Computed values

* rocksalt PbSe, (110) slab, film 6.6 angstroms in thickness: RPBE (remark: doubtful: it includes the strain energy of another functional's geometry) surface energy 0.39 J/m²
* Hf4TiS10 (C2/m): PBE+D3(BJ) formation energy -1.63 eV per atom
* HfWC2 (P-6m2): r²SCAN density of states within about 0.4 eV of the Fermi level 0.517 states/eV per atom
* InGaSSe (P63mc), two-dimensional structure, 1 ML: HSE06@PBE theoretical band gap 2.19 eV
* Sn2PtS4Se2, two-dimensional structure: RPBE ionization potential 6.26 eV
* marcasite-type RuSb2, at a (001) biaxial strain of +0.8%: GGA-PBE lattice constant a 6.067 Å, lattice constant b 6.798 Å, lattice constant c 3.211 Å [experimental value: RuSb2 (Pnnm): a = 5.951, b = 6.674, c = 3.179 Å (X-ray diffraction, on the paper's own axes)]
* Li3Cl2I (I4/mmm), (100) slab, film 7.8 angstroms in thickness: DFT-LDA surface energy 0.24 J/m²
* LaSi2NbO8 (I-4m2): GGA-PBEsol lattice constant a 6.889 Å, lattice constant c 5.991 Å, density 4.858 g/cm³, mean distance to the nearest neighbour 1.751 Å, shortest distance between two atoms 1.642 Å
* η-MgZn2 (P63/mmc), Li_Mg, 8.33% Li doping: r²SCAN lattice constant a 5.139 Å, lattice constant c 8.372 Å, mean distance from the doped site to its 16 nearest neighbours 3.023 Å, change in volume per atom -0.525 %
* Ni (Fm-3m): r²SCAN density of states within about 0.4 eV of the Fermi level 1.193 states/eV per atom, spin polarisation near the Fermi level -77.14 %, largest spin moment on one atom 0.732 μB [experimental value: ordered moment = 0.6 μB (for Ni, reduced to saturation at 0 K)]
* Y2NP (R-3m), La substituting for Y, 1 in 14: GGA-PBEsol substitution energy 0.75 eV
* Sc2InN3 (P-3m1), In_Sc (q = 0) (site 3 of 3), 48-atom simulation cell, with respect to the elemental phases: r²SCAN formation energy 4.60 eV